[revPBE] ErHf (space group P-6m2, #187): magnetic moment = 1.21 μB per atom
[WC] In2GaAl2P5 (space group R3m, #160), +3.6% uniaxial strain along [1-100], other dimensions held: calculated band gap = 0.85 eV
[GGA-PBEsol] ordered TiSi0.5Ge0.5 (space group P2/m, #10), -1.2% uniaxial strain along [100]: volume = 14.7 Å³ per atom
[GGA-PBEsol] Y3Sc2In3N8 (space group Cm, #8), +2% biaxial strain in the (010) plane: calculated band gap = 1.02 eV
[SevenNet-l3i5 (machine-learned potential)] ThTi2O6 (space group C2/m), +1% uniaxial strain along [001] (remark: without LO-TO splitting): highest zone-center phonon = 726 cm⁻¹; vs experiment: unstrained ThTi2O6 (brannerite (monoclinic), C2/m): highest zone-centre phonon = 765 cm⁻¹ (ceramic, Raman spectroscopy)
[GGA-PBEsol] Li5PCl2 (space group R-3m), at 6 GPa: volume = 14.8 Å³ per atom
[GGA-PBE] vanadium monosulfide (space group R-3m, #166) (remark: doubtful): density of states within about 0.4 eV of the Fermi level = 0.561 states/eV per atom
[SevenNet-l3i5 (machine-learned potential)] HfZr2O6 (space group P-3m1, #164), at 8 GPa: volume = 10.9 Å³ per atom
[GGA-PBE] Eu3InO (space group Pm-3m): density = 7.641 g/cm³, mean distance to the nearest neighbour = 2.725 Å, lattice constant a = 5.033 Å, mean distance from the In site to its 12 nearest neighbours = 3.559 Å; vs experiment: a = 5.128 Å (single crystal, single-crystal X-ray diffraction)
[HSE06@PBE] Cs2O6IBr (space group Cm, #8): calculated band gap = 4.44 eV
[GGA-PBE] PdNiGe (space group P3m1, #156), -1.6% biaxial strain in the (0001) plane: strain normal to the (0001) plane = 3.975 %
[PW91] ScGaAl2N4 (space group Pm, #6): calculated band gap = 3.12 eV
[GGA-PBE] ScInAl2N4 (space group I-4, #82), +2% biaxial strain in the (001) plane: static dielectric constant = 11.4
[GGA-PBE] BaCu (space group P63/mmc): lattice constant a = 4.494 Å, lattice constant c = 16.65 Å, density = 4.581 g/cm³, mean distance to the nearest neighbour = 2.965 Å, shortest distance from Ba to its first shell of neighbours = 3.335 Å, longest distance from Ba to its first shell of neighbours = 3.335 Å; vs experiment: a = 4.499, c = 16.25 Å
[GGA-PBEsol] AuInO2 (space group P63/mmc): formation energy = -1.04 eV per atom
[GGA-PBEsol] NiCo2B (space group Pnma, #62), +2.25% biaxial strain in the (001) plane, other dimensions held: density of states within about 0.4 eV of the Fermi level = 1.046 states/eV per atom, spin polarisation near the Fermi level = -54.75 %, largest spin moment on one atom = 1.192 μB, energy relative to the unstrained cell = 15.52 meV/atom, mean in-plane stress, positive in tension = 11.60 GPa
[LDA] MnBi2P2I2 (space group R-3m, #166) (remark: doubtful): density of states within about 0.2 eV of the Fermi level = 0.350 states/eV per atom, spin polarisation near the Fermi level = -15.03 %
[r²SCAN] bct silicon (space group I4/mmm, #139): lowest optical phonon at the zone centre (negative if imaginary) = 155.3 cm⁻¹
[PBE+D3(BJ)] Mn2Sb2Te5 (space group P-3m1, #164), -0.75% uniaxial strain along [11-20]: density of states within about 0.2 eV of the Fermi level = 0.280 states/eV per atom, spin polarisation near the Fermi level = 10.46 %, largest spin moment on one atom = 4.110 μB, energy relative to the unstrained cell = 0.290 meV/atom, uniaxial stress, positive in tension = -0.372 GPa
[PET-MAD-S 1.6 (machine-learned potential)] HfW2N3 (space group P-3m1, #164): volume = 10.7 Å³ per atom
[GGA-PBEsol] SrRuO3 (space group Imma): density of states within about 0.2 eV of the Fermi level = 1.060 states/eV per atom, largest spin moment on one atom = 0.000 μB; vs experiment: SrRuO3 (Pnma): ordered moment = 1.4 μB (for Ru, neutron powder diffraction)
[PET-OMat-S (machine-learned potential)] Hf2GeNbO8 (space group Pmm2, #25): volume = 11.2 Å³ per atom
[GGA-PBEsol] ZrV2H4 (space group I41/a), +3.6% biaxial strain in the (110) plane: density of states within about 0.4 eV of the Fermi level = 0.541 states/eV per atom
[PET-OMAD-S+D3(BJ) (machine-learned potential)] TiSi3C4 (space group R3m): volume = 10.8 Å³ per atom
[GGA-PBEsol] monoclinic lithium metaborate: shortest distance from O to its first shell of neighbours = 1.332 Å, longest distance from O to its first shell of neighbours = 1.412 Å
[HSE] ordered Mg0.75Zn0.25F2 (space group Imm2, #44): calculated band gap = 7.87 eV
[PET-OMAD-S (machine-learned potential)] niobium arsenide (space group I41md, #109) (remark: without LO-TO splitting): highest zone-center phonon = 271 cm⁻¹; vs experiment: highest zone-centre phonon = 268 cm⁻¹ (at room temperature, by Raman spectroscopy, on a single crystal)
[LDA] tantalum monocarbide (space group P63/mmc, #194): density of states within about 0.2 eV of the Fermi level = 0.427 states/eV per atom, energy relative to the rocksalt structure = 235.9 meV/atom
[LDA] rock-salt scandium mononitride (remark: doubtful): density of states within about 0.2 eV of the Fermi level = 0.029 states/eV per atom
[GGA-PBE] GaBO2S (space group Ima2), +1.2% shear strain between [010] and [001]: electron effective mass = 0.36 electron masses
[MACE-MPA-0 (machine-learned potential)] ordered Hf0.2Zr0.8S2 (space group R-3m, #166): lowest optical phonon at the zone centre (negative if imaginary) = 37.54 cm⁻¹
[HSE06@PBE] MgPbO2, sheet, +2% biaxial strain in its plane: calculated band gap = 2.93 eV